DFT results

CaPbO2 in Pmma was studied in PBE (remark: doubtful: it includes the strain energy of another functional's geometry), where its energy of formation equals -1.88 eV per atom. Within PBEsol, Ba2YTaF12 in C222 (-2% [010] uniaxial strain) (remark: doubtful: the differences between the cells may be largely numerical noise or rounding) is found to have a mean electron mass of 6.29 electron masses. Within PBEsol, RuRh2CoAl4 in P4mm (-1.5% biaxial strain parallel to (001)) is found to have a lattice constant a of 2.898 Å, a lattice constant c of 11.87 Å, a density of 7.890 g/cm³, a mean distance to the nearest neighbour of 2.511 Å, a shortest distance from Co to its first shell of neighbours of 2.455 Å and a longest distance from Co to its first shell of neighbours of 2.496 Å. Sc2InN3 in P-3m1 (+2% biaxial strain in the (10-10) plane) was studied in PBEsol, where its static permittivity equals 56.3. Within PBE, Cs4RhPtF12 in P-3m1 is found to have a volume of 20.3 Å³ per atom. Nb3MoS8 in R3m was studied in LDA, where its volume equals 17.7 Å³ per atom. PbCdS2 in Cm (1.5 GPa) was studied in B3PW91 (remark: doubtful: the run may have ended in a false, metastable or unconverged electronic or spin state), where its calculated band gap equals 0.00 eV. SnGe3O8 in P2 (+2% strain along the [001] axis, no transverse cell relaxation) was studied in PBEsol, where its static permittivity equals 15.4. RuCoNiSi6 in P3m1 (-0.75% biaxial strain parallel to (0001)) was studied in PBE, where its volume equals 13.7 Å³ per atom. cadmium thiogallate (CdGa2S4) was studied in PBEsol, where its hole mass (harmonic mean over directions) equals 0.438 m_e. In experiments on it, the hole mass is 0.59 m_e (single crystal, 10 K, analysis of measured exciton spectra). perovskite rubidium manganese fluoride was studied in HSEsol, where its largest spin moment on one atom equals 4.600 μB. Rh2As in Fm-3m was studied in MS2, where its volume equals 15.3 Å³ per atom. Within SevenNet-l3i5 (machine-learned potential), MnCoFe3Ni3 in P-4m2 (remark: not the ground state) is found to have a lowest optical phonon at the zone centre (negative if imaginary) of 69.25 cm⁻¹. Within PBE, Mn2FeNi in P4/mmm (-1.5% [110] uniaxial strain) is found to have a volume of 11.7 Å³ per atom. Within PBEsol, Ni3Au in R-3m (strained +2.25% in shear between [1-100] and [11-20]) is found to have a net moment of 0.43 μB per atom. Measurements on unstrained Ni0.75Au0.25 (alloy, Fm-3m) find a saturation moment per atom of 0.32 μB (quenched solid solution, from saturation magnetisation extrapolated to 0 K). Within rev-vdW-DF2, FeTaS4 in P-6m2 (+4.5% (0001) biaxial strain, out-of-plane dimension fixed) is found to have a mean distance to the nearest neighbour of 2.413 Å, a shortest distance from Ta to its first shell of neighbours of 2.495 Å and a longest distance from Ta to its first shell of neighbours of 2.495 Å. Within r2SCAN, BaMoS4 in I41/a (-3% uniaxial strain along [001]) is found to have a volume of 28.4 Å³ per atom. Within revTPSS, SrAl2TiO6 in P4/mmm (at the lattice parameters of SrAl2HfO6) is found to have a mean electron mass of 0.88 electron masses. InScO3 in R3m was studied in SCAN (remark: doubtful), where its density of states within about 0.2 eV of the Fermi level equals 0.054 states/eV per atom. CdZnS2 in P3m1 was studied in PBEsol, where its hole mass (harmonic mean over directions) equals 0.383 m_e, its shear modulus (Hill average) equals 23.18 GPa, its Young's modulus (Hill average) equals 62.38 GPa, its elastic constant C11 equals 95.45 GPa and its elastic constant C12 equals 52.04 GPa. Within MACE-MPA-0 (machine-learned potential), Ti2VMn2Zn3 in Amm2 is found to have an energy of formation of -0.08 eV per atom. Within PBE, CsSrCl3 in P1 (+1.5% shear strain between [100] and [010]) is found to have a mean distance to the nearest neighbour of 3.072 Å, a shortest distance from Cl to its first shell of neighbours of 2.854 Å and a longest distance from Cl to its first shell of neighbours of 2.860 Å. A two-dimensional crystal of HAlO2 (ε_yy = +2.4%, other strain components zero, y in-plane and ⊥ shortest lattice vector) was studied in r2SCAN+D4 (remark: doubtful: the differences between the cells may be largely numerical noise or rounding), where its hole mass (harmonic mean over directions) equals 0.762 m_e. Within AM05, CSi7 in Amm2 (+0.5% [010] uniaxial strain) is found to have a calculated band gap of 0.00 eV.